Calculated properties

[HSE] ordered In0.2Ga0.6Al0.2N (No. 160), (0001) in-plane biaxial strain of +1.6%: V/N = 12.3 Å^3/atom
[HSE] Cd4Zn2Se2Te3S (No. 1), (100) in-plane biaxial strain of +1%: V/N = 29.5 Å^3/atom
[r²SCAN] LiTaIrAl intermetallic (No. 216), at 12 GPa: V/N = 13.6 Å^3/atom
[MS2] ferroelectric LiNbO3 (R3c): V/N = 10.5 Å^3/atom; vs experiment: volume 10.62 Å³/atom (diffraction)
[r²SCAN+D4] ordered In0.5Ga0.5S (No. 160), (0001) in-plane biaxial strain of -2%: V/N = 23.3 Å^3/atom
[PET-MAD-S 1.6 (machine-learned potential)] Ag3PS4 (No. 31), (100) in-plane biaxial strain of -1%: V/N = 21.1 Å^3/atom; vs experiment: unstrained Ag3PS4 (Pmn21): volume 21.32 Å³/atom (diffraction)
[r²SCAN] K2PbF2Cl2 (No. 139): V/N = 26.5 Å^3/atom
[rVV10] Sb2Te3 (No. 12): V/N = 34.2 Å^3/atom; vs experiment: Sb2Te3 (R-3m): volume 31.97 Å³/atom (302 K, diffraction)